Q: What does VASP (PBEsol) give for MoS2, doped with 10^20.7 cm⁻³ Ta, grown at 1100 °C with anion share 0.7?
A: The log10 of the holes per cm³ is 20.70, the log10 of the solubility per cm³ is 21.03 and the supersaturation is -0.276 eV.

Task: estimate the r2SCAN result for PtLa2Ge (Amm2, orthorhombic).
Answer: volume 26 Å³ per atom

Q: What does r2SCAN give for Ni6GeSi2 (P-62c)?
A: The density is 8.02 g/cm³, the energy above competing phases is 9 meV/atom, the cohesive energy is 5.01 eV/atom and the states at Fermi level is 0.29 per eV per atom.

Task: estimate the VASP (PBEsol with hybrid band edges) result for AlN containing 10^16 Mg atoms/cm³, grown at 1400 °C and anion richness 0.74 (0 = anion-poor, 1 = anion-rich).
Answer: acceptor level 1.22 eV

Q: What does r2SCAN give for Li3KSiO4 (P1, triclinic)?
A: The density is 2.58 g/cm³, the energy above competing phases is 38 meV/atom and the cohesive energy is 4.87 eV/atom.

Task: estimate the r²SCAN+rVV10 result for InPbF7 (P21/c, monoclinic).
Answer: density-of-states mass of the electrons 0.50 mₑ, electron mass in the lightest direction 0.49 mₑ, electron mass in the heaviest direction 0.53 mₑ, electrons' distance to the next band at their edge 0.81 eV, density-of-states mass of the holes 11.66 mₑ and hole mass in the lightest direction 9.13 mₑ

Q: What does r²SCAN+rVV10 give for Ca2BiI (C2/m)?
A: The volume is 34 Å³ per atom.

Task: estimate the r2SCAN result for ZrBaN2 (P4/nmm, tetragonal).
Answer: net magnetic moment 0.0 μB per atom

Task: estimate the PET-MAD, on a structure that it relaxed and DFT didn't result for the (101) ZnRhLa surface (Pnma, orthorhombic).
Answer: adsorption energy of C by a learned potential, which relaxed the structure 2.06 eV

Task: estimate the r2SCAN result for CoB (Cmcm, orthorhombic).
Answer: net magnetic moment 0.0 μB per atom

Q: What does our DFT code (r²SCAN) give for GaAs, doped with 10^18.5 cm⁻³ Be, grown at 875 °C with anion share 1?
A: The log10 of the holes per cm³ is 18.49, the log10 of the solubility per cm³ is 20.14 and the supersaturation is -0.763 eV.

Q: What does VASP (PBEsol) give for B-doped Mo Σ5(310) GB (2 dopant atoms)?
A: The boundary energy is -2.37 J/m², the embrittling potency is -1.03 eV per solute and the boundary expansion is 0.485 Å.

Q: What does r²SCAN+rVV10 give for HgSO4 (Cmcm)?
A: The volume is 13 Å³ per atom.
As measured, HgSO4 (Pmn21) has a volume of 12.59 Å³/atom (diffraction).

Task: estimate the r2SCAN result for Mg2AlO5B (Pbam, orthorhombic).
Answer: theoretical band gap 6.2 eV

Task: estimate the r2SCAN result for Rh2Al2ZnO7 (P-1, triclinic).
Answer: volume 10 Å³ per atom

Q: What does PBE bands matched to HSE06, with golden-rule ionisation and PBE phonon scattering in an energy-diffusion equation give for 0.6-micron-thick GaAs with 1E15/cm³ doping?
A: The field at which holes ionise 10⁴ times per cm is 0.296 MV/cm.

Q: What does r²SCAN+rVV10 give for CuYTe2 (P3m1, trigonal)?
A: The volume is 28 Å³ per atom.

Q: What does r²SCAN+rVV10 give for the (10-10) α-UO3 surface (P-3m1, trigonal)?
A: The surface energy is 0.7 J/m².

Q: What does r²SCAN+rVV10 give for ZnPbLi2O4 (I-42m, tetragonal)?
A: The density is 6.08 g/cm³ and the cohesive energy is 4.03 eV/atom.

Q: What does r2SCAN give for the (201) surface of Ni2Si (Pnma) (no spin)?
A: The surface energy is 2.1 J/m².

Task: estimate the r2SCAN result for SnNb2B (P63/mmc, hexagonal).
Answer: formation energy -0.5 eV per atom

Task: estimate the r2SCAN result for HfNa2F6 (P-1, triclinic).
Answer: formation energy -3.7 eV per atom

Task: estimate the r²SCAN+rVV10 result for GaAgTeS (Pmm2, orthorhombic).
Answer: net magnetic moment 0.0 μB per atom

Task: estimate the DD-r²SCANH result for Na2S2O3 (Cmc21, orthorhombic).
Answer: excess of the least direct gap over the band gap by DD-r2SCANH 0.00 eV

Q: What does r2SCAN give for Rh4Gd3As4 (Pmmm, orthorhombic)?
A: The density is 9.44 g/cm³, the energy above competing phases is 44 meV/atom, the cohesive energy is 5.23 eV/atom and the states at Fermi level is 0.27 per eV per atom.

Task: estimate the r2SCAN result for PdZr (P4/nmm, tetragonal).
Answer: formation energy -0.6 eV per atom
Experimentally, PdZr (Cm) has a formation enthalpy of -122.6 kJ/mol, or -0.6353 eV/atom (high-temperature mixing calorimetry at 1400 K).

Task: estimate the r2SCAN result for Ga3Mo2Ti3 (P63/mcm, hexagonal).
Answer: net magnetic moment 0.0 μB per atom

Task: estimate the HSE06 result for CsMoO4H (P21/c, monoclinic).
Answer: theoretical band gap 5.9 eV

Q: What does HSE06 give for Al2BeO4 (P-3m1, trigonal)?
A: The theoretical least direct gap is 8.36 eV.
Measurements on Al2BeO4 (Pnma) find a band gap of 9.0 eV (single crystal, 300 K, estimate from VUV reflection and luminescence excitation spectra).

Q: What does r2SCAN give for HoCaNaH6 (P-6, hexagonal)?
A: The volume is 11 Å³ per atom.

Q: What does r2SCAN give for ErPtIn (P-62m) (remark: 4f levels left out)?
A: The theoretical band gap is 0.0 eV.

Task: estimate the r²SCAN+rVV10 result for AgNi3Ge (P-3, trigonal).
Answer: formation energy -0.2 eV per atom